Simulation summary

We ran HSE06 hybrid DFT on Sn2SeO5 (P-421c) and found that its cell volume per atom is 18.8 Å³/atom.
When Ba3SrTa2O9 (P63/m) is calculated with r2SCAN meta-GGA, the theoretical minimum direct band gap is 4.652 eV.
We ran HSE06+BSE on CaY2O4 (Fd-3m) and found that its refractive index n at 589 nm with electron-hole interaction is 1.972.
We ran MACE-MPA-0 (machine-learned potential) on CrPtPdNi (P2/m) (remark: not the ground state) and found that its enthalpy of formation is 0.02 eV atom⁻¹.
We ran optB88-vdW on Ti3Mo5 (Pbam) and found that its theoretical VBM–CBM gap is 0.00 eV.
When V3Te2Se4 (Cm) (uniaxial strain ∥ [010]: +1%) is calculated with rev-vdW-DF2, the D(E) averaged from about 0.2 eV below to about 0.2 eV above EF is 0.544 states/eV per atom, the energy relative to the unstrained structure is 0.540 meV atom⁻¹ and the uniaxial stress (+ tensile, − compressive) is 0.910 GPa.
When cubic double perovskite Sr2AlTaO6 is calculated with HSE06 hybrid DFT, the effective mass of electrons is 0.78 m0.
When HfPdCoGa (F-43m) is calculated with DFT (PBEsol), the cell volume per atom is 14.6 Å³/atom.
When CsCl-type TiAu (7.5 GPa) is calculated with HSE06 hybrid DFT, the D(E) averaged from about 0.2 eV below to about 0.2 eV above EF is 0.472 states/eV per atom, the spin polarisation in the vicinity of the Fermi level is 13.88 % and the maximum atom-resolved spin moment is 0.966 Bohr magnetons. In experiments on TiAu (orthorhombic Pmma) at ambient pressure, the ordered moment is 0.15 μB (for Ti, neutron diffraction).
We ran SevenNet-l3i5+D3(BJ) (machine-learned potential) on C4H4As8 (P21/c) (remark: doubtful: it relaxed to a cell whose proportions differ from the given one's by over 8%) and found that its incompressibility is 25 GPa.
We ran DFT (PBEsol) on 4H-ZnS (remark: without LO-TO splitting) and found that its highest Γ-point phonon frequency is 338 cm-1. Experimentally, ZnS (F-43m) has a highest zone-centre phonon of 277 cm⁻¹ (Raman scattering at room temperature).
We ran HSE06+D3 on O (P42/mnm) (4 GPa) and found that its ΔV/V0 is -28.80 %.
When Hf4SnS9Se (P3m1) is calculated with rev-vdW-DF2, the cell volume per atom is 22.5 Å³/atom.
We ran HSE06 hybrid DFT on Fe2PtNiN (P4/mmm) (at 10 GPa) and found that its VRH Poisson's ratio is 0.299, its polycrystalline P-wave velocity is 5.705 km s⁻¹, its polycrystalline transverse sound velocity is 3.056 km s⁻¹ and its Debye temperature from elastic constants is 455.3 K.
We ran r2SCAN meta-GGA on V3GaC (Cmcm) and found that its lattice parameter along the a axis is 2.975 angstrom, its unit-cell parameter b is 10.17 angstrom, its lattice parameter c is 7.943 angstrom, its density ρ is 6.481 g/cm3, its ⟨dNN⟩ is 2.123 angstrom and its smallest first-neighbour distance of carbon is 2.007 angstrom.
When Ge2Pb3ZnO6 (P4mm) is calculated with HSE06 hybrid DFT, the theoretical minimum direct band gap is 2.245 eV and the hole conductivity effective mass (directional harmonic mean) is 1.883 m0.
We ran DFT (PBEsol) on Ru3AlCo3 (R3m) (uniaxially strained by -3.6% along [0001], zero transverse strain) (remark: not the ground state) and found that its ⟨dNN⟩ is 2.460 angstrom, its smallest first-neighbour distance of aluminum is 2.545 angstrom and its first-shell Al bond distance (max.) is 2.631 angstrom.
We ran DFT (PBEsol) on MnCr5 (Cmmm) and found that its magnetization M is 0.02 μB/atom.
We ran DFT-LDA on CoHgF2 (R-3m) (parallel spin alignment) and found that its magnetization M is 0.69 μB/atom.
We ran GW (G0W0@r2SCAN) on MgZnCo4S8 (F-43m) (-2% biaxial strain in the (111) plane) and found that its theoretical minimum direct band gap is 1.484 eV.
When ordered W0.75Mo0.25O3 (I4mm) (+2% equibiaxial strain in (110), other strain components zero) is calculated with mBJ (remark: doubtful: the run may have ended in a false, metastable or unconverged electronic or spin state), the theoretical minimum direct band gap is 1.250 eV.
When MoMn3Te8 (R-3m) is calculated with HSE06 hybrid DFT, the theoretical VBM–CBM gap is 0.00 eV.
When Ir5Cu (P4/mmm) is calculated with optPBE-vdW, the incompressibility is 280 GPa.
We ran optB88-vdW on Sc2SeTe2 (R-3m) and found that its elastic tensor component C33 is 43.10 GPa, its elastic tensor component C44 is 11.76 GPa and its VRH Poisson's ratio is 0.242.